DFT results

Crystal; Space group; System; Method; Remark; Result; measured
HfV4C3; P63/mmc; -; PET-MAD-S 1.6 (machine-learned potential); -; bulk modulus 189 GPa; -
ordered InSe0.5S0.5; Pm; +1.2% (001) biaxial strain; CHGNet 0.3.0+D3(BJ) (machine-learned potential); -; mean in-plane stress, positive in tension 0.499 GPa; -
CsKSn2Cl6; P4/mmm; -; SevenNet-l3i5 (machine-learned potential); -; bulk modulus 22 GPa; -
orthorhombic PdGe; -; -; PBEsol; -; volume 15.8 Å³ per atom; volume 15.75 Å³/atom (diffraction)
Li2N3; C2/m; -; rev-vdW-DF2; -; density of states within about 0.2 eV of the Fermi level 0.090 states/eV per atom; -
KLiHI; P4mm; +3% biaxial strain in the (100) plane; PET-MAD-S 1.6 (machine-learned potential); -; volume 29.1 Å³ per atom; -
Ta2NbCN2; Pm; +3% (100) biaxial strain; PBE; -; "longest distance from N to its first shell of neighbours 2.245 Å; strain normal to the (100) plane -2.051 %"; -
SrAl2TiO6; Imm2; at 3 GPa; PET-MAD-S 1.6 (machine-learned potential); -; volume 9.9 Å³ per atom; -
Ta2Ti3CN4; Cm; -; PET-MAD-S 1.6 (machine-learned potential); -; bulk modulus 250 GPa; -
CO2; P6222; at 12 GPa; AM05; -; volume 7.8 Å³ per atom; CO2 (Pa-3) at ambient pressure: volume 14.82 Å³/atom (150 K, diffraction)
TaGa3; I4/mmm; at 6 GPa; r2SCAN; -; calculated band gap 0.00 eV; -
SnAs; Fm-3m; on the lattice of SnSb; r2SCAN; -; bulk modulus 24 GPa; -
Zn4S2SeTe; Pmm2; -1% biaxial strain in the (010) plane; PBEsol; without LO-TO splitting; highest zone-center phonon 305 cm⁻¹; -
Ca4PVS8; C2/m; -; PBE; -; "density of states within about 0.4 eV of the Fermi level 0.364 states/eV per atom; spin polarisation near the Fermi level 37.70 %; largest spin moment on one atom 0.568 μB"; -
MoSeTe; P-3m1; +3% (0001) biaxial strain; LDA; -; calculated band gap 0.22 eV; -
CoCu5Sn6; R-3; +3% biaxial (0001) strain at constant perpendicular cell length; RPBE; -; density of states within about 0.4 eV of the Fermi level 0.517 states/eV per atom; -
ordered Hf0.25Zr0.75O2; I-42m; -; PBEsol; without LO-TO splitting; highest zone-center phonon 691 cm⁻¹; -
LaYGa2O6; R32; at 5 GPa; HSE06@PBE; -; calculated band gap 5.42 eV; -
HfZrAs3Se; P4mm; +2% (110) biaxial strain; PBE; -; volume 20.1 Å³ per atom; -
ordered AlAs0.8Sb0.2; R3m; uniaxial [0001] strain of +1.6%; PBE; -; calculated smallest direct gap 0.800 eV; -
Si7C; C2/m; +2.25% biaxial strain in the (001) plane; r2SCAN; -; volume 18.0 Å³ per atom; -
Pb3Sn2S2Se3; R3m; +3% (001) biaxial strain; PBEsol; -; calculated band gap 0.00 eV; -
laitakarite (Bi4Se3); -; +0.8% (0001) biaxial strain; r2SCAN+rVV10; doubtful: so small a gap may close between the k-points; calculated band gap 0.06 eV; -
ScCu2InO4; P2/m; +0.5% biaxial strain in the (001) plane; mBJ; doubtful; hole mass (harmonic mean over directions) 4.427 m_e; -
MgCd3Zn4O8; Pm; +2.25% uniaxial strain along [001]; PBEsol; doubtful: the gap is so narrow that the bands may be inverted; electron effective mass 0.09 electron masses; -
ordered PbS0.5Se0.5; P4/mmm; -; PW91; doubtful: it includes the strain energy of another functional's geometry; energy relative to the R3m structure -216.2 meV/atom; -
ZrTaC2; P2/m; -; MACE-MPA-0 (machine-learned potential); -; formation energy -0.81 eV per atom; -
h-BN; -; at 1 GPa; rev-vdW-DF2; -; "lattice constant a 2.508 Å; lattice constant c 6.390 Å; density 2.369 g/cm³; mean distance to the nearest neighbour 1.448 Å; shortest distance from N to its first shell of neighbours 1.448 Å; longest distance from N to its first shell of neighbours 1.448 Å"; "BN (graphite-like, P63/mmc) at ambient pressure: density 2.25 g/cm³ (crystal specific gravity); BN (hexagonal (h-BN), P63/mmc) at ambient pressure: a = 2.504, c = 6.666 Å"
Zn2SSe; R3m; +2.4% uniaxial strain along [0001], other dimensions held; Stillinger-Weber (force field); -; "energy relative to the unstrained cell 5.653 meV/atom; uniaxial stress, positive in tension 3.487 GPa"; -
ordered Ag2Sb0.5As0.5; P4mm; ε = +3% along [100], all other strain components zero; PBE; -; "density of states within about 0.2 eV of the Fermi level 0.432 states/eV per atom; energy relative to the unstrained cell 4.414 meV/atom; uniaxial stress, positive in tension 2.389 GPa"; -
W2CoSi; F-43m; -; RPBE; -; calculated band gap 0.00 eV; -
CuCo2Ni; I4/mmm; -; SevenNet-l3i5 (machine-learned potential); -; bulk modulus 240 GPa; -